Calculated properties

## SnHg₃Hf₄O₁₂ (tin mercury hafnium oxide) (Im-3)
DFT-r2SCAN results
remark: doubtful: it includes the strain energy of another functional's geometry
E_f: -2.5 eV per atom

## PtGeSb₂Te₅ (P3m1), +0.75% biaxial strain parallel to (0001)
rev-vdW-DF2 results
lattice parameter a: 4.192 Å
unit-cell parameter c: 16.73 Å
density: 7.495 g/cm^3
average nearest-neighbor distance: 2.916 Å
shortest bond length from Pt to its first coordination sphere: 2.778 Å
longest Pt bond length in the first coordination shell: 2.786 Å

## monoclinic HfO2 (P21/c), -3% biaxial strain in the (100) plane
DFT-PBE results
lattice parameter a: 5.276 Å
b: 5.061 Å
unit-cell parameter c: 5.183 Å
density: 10.25 g/cm^3
average nearest-neighbor distance: 2.077 Å
longest Hf bond length in the first coordination shell: 2.227 Å
expt.: HfO2 (P21/c): a = 5.117, b = 5.175, c = 5.291 Å (on the paper's own axes); unstrained HfO2 (monoclinic, P21/c): density = 10.3 g/cm³ (powder)

## HfGeW₂O₁₀ (Pmm2)
DFT-PBEsol results
volume per atom: 13 Å^3/atom

## wurtzite CdSe (P63mc)
HSE06@PBE results
calculated electronic band gap: 1.4 eV
expt.: band gap = 1.7 eV (bulk)

## GaAl₂PAs₂ (P3m1), under uniaxial strain of +1% in the [0001] direction
DFT-PBE results
energy relative to the unstrained structure: 0.898 meV atom⁻¹
uniaxial stress (tension positive): 1.281 GPa

## CuCl2 (P4/mmm)
DFT (LDA) results
Fermi-surface average of vF: 3.569 10⁵ m/s

## inverse spinel Mg₂SnO₄ (Imma)
MACE-MPA-0 (machine-learned potential) results
E_f: -2.4 eV per atom

## TiSi₂O₆ (C2), -0.8% biaxial strain parallel to (001)
PBE0 results
calculated electronic band gap: 6.8 eV

## WMo3Te8 (Pmm2)
rev-vdW-DF2 results
remark: doubtful
CBM effective mass: 0.49 m0

## L12 Ni₃Si, +3.6% biaxial strain parallel to (111)
DFT-PBEsol results
calculated electronic band gap: 0.0 eV
expt.: unstrained Ni3Si (Pm-3m): band gap = 0 eV (metallic, no gap)

## Tb4NiZn (F-43m)
DFT-PBE results
volume per atom: 25 Å^3/atom

## ZrCo6Ge6 (P6/mmm), +3% biaxial strain in the (0001) plane
r2SCAN+rVV10 results
electronic density of states near the Fermi level (within about 0.4 eV): 0.594 states/eV per atom
energy relative to the unstrained structure: 22.70 meV atom⁻¹
mean in-plane normal stress in the tension-positive convention: 9.008 GPa

## Mg₂ZnCl₆ (magnesium zinc chloride) (C2/m)
PBE+D3(BJ) results
volume per atom: 22 Å^3/atom

## tetragonal BaNi₂As₂, +0.75% biaxial strain parallel to (001)
DFT-PBEsol results
relative change in the (001) interplanar spacing: -1.102 %

## Y-Pd compound Y₃Pd₄ (R-3), at 2 gigapascals
DFT (LDA) results
electronic density of states near the Fermi level (within about 0.4 eV): 0.494 states/eV per atom

## ZrSiO₄ (F-43m)
DFT-r2SCAN results
calculated electronic band gap: 5.5 eV
expt.: ZrSiO4 (amorphous): band gap = 6.0 eV

## Mg2CdAsP (Pmm2), -2.4% uniaxial strain along [010]
DFT-PBEsol results
lattice parameter a: 3.847 Å
b: 3.763 Å
unit-cell parameter c: 20.84 Å
density: 4.408 g/cm^3
average nearest-neighbor distance: 2.642 Å
shortest bond length from As to its first coordination sphere: 2.680 Å

## Au-Pd-In-Sn compound Au₂PdIn₃Sn₆ (Cm)
DFT-PBEsol results
electronic density of states near the Fermi level (within about 0.4 eV): 0.428 states/eV per atom

## In₂BAsSb₂ (P3m1)
DFT-PBE results
bulk modulus K: 49 GPa

## Nb-Al compound NbAl (I4₁/amd)
WC results
electronic density of states near the Fermi level (within about 0.2 eV): 0.573 states/eV per atom
Fermi-surface average of vF: 4.276 10⁵ m/s

## HfN (hafnium nitride) (P6₃/mmc), -1% biaxial strain parallel to (0001)
PET-OMat-S (machine-learned potential) results
energy relative to the unstrained structure: 4.067 meV atom⁻¹
mean in-plane normal stress in the tension-positive convention: -5.643 GPa

## TaW₂MoP₄ (tantalum tungsten molybdenum phosphide) (Cm)
DFT-PBEsol results
E_f: -0.7 eV per atom

## SnGeTe₂ (Imma)
DFT-PBE results
E_f: -0.2 eV per atom

## Fe₄STe₃ (Amm2)
PW91 results
electronic density of states near the Fermi level (within about 0.2 eV): 0.734 states/eV per atom
spin polarisation in the vicinity of the Fermi level: -2.68 %
max. atomic spin moment ms: 1.804 μB

## SrAu₂Se₄ (strontium gold selenide) (I4₁/a)
DFT (LDA) results
calculated smallest direct gap: 0.482 eV

## Si₃H, atomically thin sheet, in-plane strain: +1%, biaxial
PET-MAD-S 1.6 (machine-learned potential) results
energy relative to the unstrained structure: 1.947 meV atom⁻¹
average in-plane stress σ2D (+ tensile, − compressive): 1.915 N/m

## Hf2VCN2 (P-3m1)
TPSS results
remark: doubtful: it includes the strain energy of another functional's geometry
E_f: -1.3 eV per atom

## FeN (I4/mmm)
PW91 results
net magnetic moment μ: 0.0 μB per atom

## ZrNbF6 (Fm-3m), +1% biaxial strain in the (111) plane
DFT-PBE results
electronic density of states near the Fermi level (within about 0.2 eV): 1.090 states/eV per atom
energy relative to the unstrained structure: 0.220 meV atom⁻¹
mean in-plane normal stress in the tension-positive convention: 0.212 GPa

## IrIn₆Si₂O₈ (Fm-3m)
SCAN results
remark: doubtful
electronic density of states near the Fermi level (within about 0.4 eV): 0.141 states/eV per atom

## Fe-Co-Pt-Ni compound Fe₅Co₂Pt₂Ni (P4/mmm)
DFT-PBEsol results
E_f: -0.1 eV per atom